First-principles data

crystal  space group  case  method  remark  result  expt.
3C-GeC  -  -  PET-OMAD-S (machine-learned potential)  -  shear modulus (VRH average) 141.6 GPa; E_Hill 335.4 GPa; highest Gamma-point phonon wavenumber of the calculated cell 743.5 cm-1; enthalpy of mixing ΔH_mix with respect to pure Fd-3m germanium and Fd-3m carbon 362.2 meV per atom; Poisson's ratio (Hill) 0.185; polycrystalline P-wave velocity 7.869 km s⁻¹  -
W2TaTi  #35  -  PET-OMat-S (machine-learned potential)  -  shear modulus (VRH average) 55.97 GPa; E_Hill 153.7 GPa; Poisson's ratio (Hill) 0.373; polycrystalline P-wave velocity 4.328 km s⁻¹; polycrystalline transverse sound velocity 1.948 km s⁻¹; Debye temperature Θ_D from the average sound velocity 255.4 K  -
hcp Mg  -  -  PET-OMAD-S (machine-learned potential)  -  shear modulus (VRH average) 19.65 GPa; E_Hill 49.76 GPa; elastic stiffness c11 62.87 GPa; elastic stiffness c12 25.17 GPa; elastic stiffness c13 18.92 GPa; elastic stiffness c33 67.68 GPa  shear modulus 17 GPa (approximate engineering value), Young's modulus 45 GPa (hexagonal), C11 58.5 GPa (single crystal, 298 K, adiabatic), C12 25.9 GPa, C13 20.8 GPa (single crystal, 298 K, adiabatic), C33 61.5 GPa (single crystal)
AlNb2Ti  #123  -  PET-OMAD-S (machine-learned potential)  -  shear modulus (VRH average) 23.05 GPa; E_Hill 65.22 GPa; elastic stiffness c11 137.4 GPa; elastic stiffness c12 133.2 GPa; elastic stiffness c13 107.0 GPa; elastic stiffness c33 181.0 GPa  -
O3-ScNaO2  -  -  DFT-PBEsol  -  shear modulus (VRH average) 75.37 GPa; E_Hill 184.3 GPa; elastic stiffness c11 276.1 GPa; elastic stiffness c12 70.04 GPa; elastic stiffness c13 40.46 GPa  -
Al2CuTi  #160  -  PET-OMAD-S (machine-learned potential)  -  shear modulus (VRH average) 37.47 GPa; E_Hill 100.0 GPa; elastic stiffness c11 135.0 GPa; elastic stiffness c12 96.52 GPa; elastic stiffness c13 53.08 GPa; elastic stiffness c33 239.8 GPa  -
Nb2TaCN2  #187  -  PET-MAD-S 1.6 (machine-learned potential)  -  shear modulus (VRH average) 196.7 GPa; E_Hill 473.5 GPa; elastic stiffness c11 525.7 GPa; elastic stiffness c12 140.3 GPa; elastic stiffness c13 91.65 GPa; elastic stiffness c33 711.1 GPa  -
NbNaO2  #194  -  DFT-PBEsol  -  shear modulus (VRH average) 108.4 GPa; E_Hill 265.1 GPa; elastic stiffness c11 384.3 GPa; elastic stiffness c12 112.9 GPa; elastic stiffness c13 55.39 GPa  -
K2BrF  #123  -  DFT-PBEsol  -  shear modulus (VRH average) 10.50 GPa; E_Hill 26.61 GPa; highest Gamma-point phonon wavenumber of the calculated cell 196.4 cm-1; Poisson's ratio (Hill) 0.268; polycrystalline P-wave velocity 3.605 km s⁻¹; polycrystalline transverse sound velocity 2.030 km s⁻¹  -
WSiAs  #129  -  PET-MAD-S 1.6 (machine-learned potential)  -  shear modulus (VRH average) 83.17 GPa; E_Hill 214.3 GPa; elastic stiffness c11 220.9 GPa; elastic stiffness c12 153.9 GPa; elastic stiffness c13 109.1 GPa; elastic stiffness c33 341.8 GPa  -
Al2InP2N  #156  -  DFT-PBEsol  -  shear modulus (VRH average) 45.13 GPa; E_Hill 117.0 GPa; elastic stiffness c11 165.8 GPa; elastic stiffness c12 62.44 GPa; elastic stiffness c13 54.11 GPa; elastic stiffness c33 192.6 GPa  -
RbO3Br  #160  -  MACE-MPA-0 (machine-learned potential)  doubtful: it relaxed to a cell whose proportions differ from the given one's by over 8%  shear modulus (VRH average) 9.70 GPa; E_Hill 24.44 GPa; elastic stiffness c11 37.45 GPa; elastic stiffness c12 13.60 GPa; elastic stiffness c13 11.59 GPa; elastic stiffness c33 17.18 GPa  -
NiIr3  P4/mmm  -  PET-OMat-S (machine-learned potential)  -  shear modulus (VRH average) 168.7 GPa; E_Hill 424.7 GPa; elastic stiffness c11 547.4 GPa; elastic stiffness c12 155.1 GPa; elastic stiffness c13 212.0 GPa; elastic stiffness c33 403.0 GPa  -
KAuF6  R-3m  -  DFT-PBEsol  -  shear modulus (VRH average) 7.09 GPa; E_Hill 18.75 GPa; elastic stiffness c11 26.76 GPa; elastic stiffness c12 14.45 GPa; elastic stiffness c13 8.78 GPa  -
CdPbSe2  #166  -  PET-OMAD-S (machine-learned potential)  -  shear modulus (VRH average) 23.98 GPa; E_Hill 63.11 GPa; elastic stiffness c11 85.04 GPa; elastic stiffness c12 40.99 GPa; elastic stiffness c13 43.37 GPa; elastic stiffness c33 88.64 GPa  -
pyrite-type RhSe2  Pa-3  -  PET-OMAD-S (machine-learned potential)  -  shear modulus (VRH average) 49.26 GPa; E_Hill 130.7 GPa; elastic stiffness c11 202.4 GPa; elastic stiffness c12 86.80 GPa; elastic stiffness c44 44.25 GPa; Poisson's ratio (Hill) 0.326  -
rock-salt NaF  -  P = 3 GPa  DFT-PBEsol  -  shear modulus (VRH average) 36.24 GPa; E_Hill 91.32 GPa; elastic stiffness c11 137.4 GPa; elastic stiffness c12 26.44 GPa; elastic stiffness c44 27.07 GPa  NaF (Fm-3m) at ambient pressure: shear modulus 30.7 GPa, Young's modulus 76 GPa, C11 97.1 GPa (single crystal), C44 28 GPa (single crystal); NaF (cubic, Fm-3m) at ambient pressure: C12 23.8 GPa (single crystal)
AlScN2  #166  [0001], [11-20] shear strain component = +2.25%  DFT-PBEsol  -  shear modulus (VRH average) 160.4 GPa; E_Hill 391.2 GPa; E(ε) − E(0) 2.211 meV per atom; shear component of the stress tensor 3.237 GPa; Poisson's ratio (Hill) 0.219  -
AlGaInSb3  #44  -  PET-OMAD-S (machine-learned potential)  -  shear modulus (VRH average) 23.71 GPa; E_Hill 60.65 GPa; Poisson's ratio (Hill) 0.279; Vickers hardness (empirical model) 3.580 GPa; polycrystalline P-wave velocity 3.855 km s⁻¹; polycrystalline transverse sound velocity 2.134 km s⁻¹  -
B2 AlNi  #221  P = 7.5 GPa  PET-OMAD-S (machine-learned potential)  -  shear modulus (VRH average) 72.75 GPa; E_Hill 193.6 GPa; elastic stiffness c11 228.7 GPa; elastic stiffness c12 170.9 GPa; elastic stiffness c44 132.5 GPa; Poisson's ratio (Hill) 0.330  AlNi (Pm-3m): shear modulus 70 GPa (single crystal, aggregate average of measured single-crystal constants), Poisson's ratio 0.31 (single crystal, aggregate average of measured single-crystal constants); AlNi (B2, Pm-3m) at ambient pressure: Young's modulus 206 GPa; AlNi (Pm-3m) at ambient pressure: C11 204.6 GPa (single crystal), C12 135.4 GPa (single crystal), C44 116 GPa
SnNi2Ag  #225  -  PET-OMAD-S (machine-learned potential)  -  shear modulus (VRH average) 32.96 GPa; E_Hill 92.17 GPa; elastic stiffness c11 159.8 GPa; elastic stiffness c12 146.2 GPa; elastic stiffness c44 80.19 GPa; Poisson's ratio (Hill) 0.398  -
CaSrTe2  #123  -  PET-OMAD-S (machine-learned potential)  -  shear modulus (VRH average) 23.10 GPa; E_Hill 58.01 GPa; highest Gamma-point phonon wavenumber of the calculated cell 147.8 cm-1; mixing energy relative to SrTe and CaTe in the Fm-3m structure 18.57 meV per atom; Poisson's ratio (Hill) 0.256; polycrystalline P-wave velocity 3.865 km s⁻¹  -
MoSiC2  P-4m2  -  SevenNet-0 (machine-learned potential)  -  shear modulus (VRH average) 36.67 GPa; E_Hill 103.3 GPa; elastic stiffness c11 305.8 GPa; elastic stiffness c12 98.22 GPa; elastic stiffness c13 164.8 GPa; elastic stiffness c33 222.6 GPa  -
AlGa2BN4  #111  (001) biaxial strain, ε = +1.5%  DFT-PBEsol  -  shear modulus (VRH average) 137.4 GPa; E_Hill 339.1 GPa; elastic stiffness c11 354.8 GPa; elastic stiffness c12 132.8 GPa; elastic stiffness c13 160.1 GPa  -